Simulation summary

Within LDA, Fe3CoMn3 [Cm] (remark: doubtful) is found to have a density of states within about 0.2 eV of the Fermi level of 1.509 states/eV per atom. Within MEAM (force field), α-titanium [P6_3/mmc] (uniaxial strain ∥ [1-100]: +0.5%) is found to have a volume of 17.6 Å³/atom. Experimentally, unstrained Ti (P63/mmc) has a volume of 17.64 Å³/atom (diffraction). ZnSc2S4 [Fd-3m] was studied in HSE06, where its calculated band gap equals 1.51 eV. When ZnSc2S4 (Fd-3m) is measured, the optical gap is 2.1 eV (spinel, optical absorption). Ba3SnTi2O9 [P4/mmm] was studied in PBE, where its mean electron effective mass equals 0.67 m_e. lithium cesium tungstate [F-43m] was studied in r²SCAN, where its Poisson's ratio (Hill average) equals 0.329, its longitudinal speed of sound in a polycrystal equals 3.614 km/s, its transverse speed of sound in a polycrystal equals 1.823 km/s and its elastic Debye temperature equals 219.0 K. CrTiCN [Pm] was studied in optB86b-vdW (remark: doubtful: it includes the strain energy of another functional's geometry), where its formation energy equals -0.88 eV/atom. A two-dimensional crystal of BiSb3Se3Te3 (strained +2.4% along both in-plane axes) was studied in PBE, where its hole mass (harmonic mean over directions) equals 0.693 m_e. Within SevenNet-0 (machine-learned potential), rock-salt NbC [Fm-3m] (+1.6% biaxial strain in the (001) plane) is found to have a lowest optical phonon at the zone centre (negative if imaginary) of 320.8 cm⁻¹. Within PBEsol+D3(BJ), SnGeSi2O8 [P3] (at 8 GPa) is found to have a mean electron effective mass of 0.67 m_e. Within PBEsol, MgZnAs2O7 [C2/m] (C2 order with 67% unlike pairs) is found to have a hole mass (harmonic mean over directions) of 2.622 m_e. Within r²SCAN, Hf3CN2 [C2/m] (ordered, space group C2/m, 50% unlike pairs) is found to have a formation energy of -1.78 eV/atom. Within HSE06@PBE, barium cadmium tantalate [P-3m1] ((0001) in-plane biaxial strain of +1.5%) is found to have a calculated smallest direct gap of 5.276 eV.